First-principles data

Q: What does r2SCAN meta-GGA give for GaNi2Mg (space group No. 225)?
A: The elastic constant C44 is 96.96 GPa and the Poisson's ratio (Hill average) is 0.351.

Q: What does PBE+D3(BJ) give for Ga6In2Te3Se5 (space group No. 156)?
A: The calculated band gap is 0.3 eV.

Q: What does HSE06@PBE give for BaSrMg4Bi4 (space group P-3m1) (+2.4% uniaxial strain along [1-100])?
A: The calculated smallest direct gap is 0.887 eV.

Task: estimate the PBE0 result for Bi4S3Te3 (space group R3m) (+0.5% biaxial strain in the (0001) plane).
Answer: calculated band gap 1.1 eV
In experiments on unstrained Bi2Te1.5S1.5 (alloy, R-3m), the band gap is 0.2 eV (ARPES at 10-80 K).

Task: estimate the DFT (PBE) result for Ni3CoSi8 (space group No. 221) (-0.5% equibiaxial strain in (001)) (remark: doubtful).
Answer: density of states within about 0.4 eV of the Fermi level 0.185 states/eV per atom

Task: estimate the SCAN result for Bi2Pb2O5 (space group No. 14) (remark: doubtful).
Answer: mean electron mass 1.14 electron masses

Task: estimate the optB86b-vdW result for Ga3Au (space group No. 225) (remark: doubtful: it includes the strain energy of another functional's geometry).
Answer: energy relative to the Amm2 structure 18.64 meV/atom

Task: estimate the PET-OMat-S (machine-learned potential) result for Sr2HfNbO6 (space group P4/mmm) (at 5 GPa).
Answer: volume 14 Å³ per atom